Computed values

Task: estimate the PBEsol result for U2PN2 (11-20) (space group P-3m1) (5.6-Å-thick slab) (remark: doubtful).
Answer: largest atomic spin magnetic moment 1.036 μ_B

Task: estimate the r2SCAN result for UMo2O6 (space group C2/m).
Answer: largest atomic spin magnetic moment 1.608 μ_B

Task: estimate the HSE06 result for Pu4O4I3Cl (space group I4mm).
Answer: largest atomic spin magnetic moment 4.335 μ_B

Task: estimate the r²SCAN+rVV10 result for an atomically thin sheet of AuCoF6 (space group P-1) (2 layers thick).
Answer: largest atomic spin magnetic moment 3.010 μ_B

Q: What does HSE06 give for CrBr2 (space group P42/mnm)?
A: The largest atomic spin magnetic moment is 3.730 μ_B.

Q: What does HSE06 give for SrCoSeO6 (space group P312)?
A: The largest atomic spin magnetic moment is 0.518 μ_B.

Experimentally, CaCu3Ge4O12 (Im-3) has an ordered moment of 1.1 μB (polycrystal, for Cu, 5 K, SQUID saturation magnetization per Cu).
Task: estimate the LDA result for CaCu3Ge4O12 (space group Im-3).
Answer: largest atomic spin magnetic moment 0.577 μ_B

Q: What does PBEsol give for a Bi substitutional on Se in Ag2InBSe4 (space group I-4) (site fraction 1/16) (remark: doubtful: differences from other cells or methods may come from unequal k-meshes, smearings or other settings)?
A: The largest atomic spin magnetic moment is 0.130 μ_B.

Task: estimate the LDA result for IrF4 (100) (space group Fdd2) (14.0-Å-thick slab) (remark: doubtful: the smearing may have much effect on the result).
Answer: largest atomic spin magnetic moment 1.730 μ_B

Q: What does MS-PBEl give for LiTl2TiCl6 (10-10) (space group P-3m1) (11.9-Å-thick slab)?
A: The largest atomic spin magnetic moment is 0.893 μ_B.

Q: What does OFR2 give for MgNi3F8 (space group R-3m)?
A: The largest atomic spin magnetic moment is 1.696 μ_B.

Task: estimate the r2SCAN result for H4CuBO4Cl (space group P4/n).
Answer: largest atomic spin magnetic moment 0.749 μ_B

Task: estimate the r2SCAN result for Cs2PuO2Cl4 (space group C2/m).
Answer: largest atomic spin magnetic moment 2.365 μ_B

Task: estimate the HSE06 result for In4TiVF2Cl8 (space group I4/mmm).
Answer: largest atomic spin magnetic moment 1.961 μ_B

Q: What does r2SCAN give for TiVO4 (001) (space group C2/m) (6.2-Å-thick slab)?
A: The largest atomic spin magnetic moment is 0.728 μ_B.

Q: What does HSE06 give for CaNi2O5 (100) (space group Pmmn) (8.9-Å-thick slab)?
A: The largest atomic spin magnetic moment is 0.868 μ_B.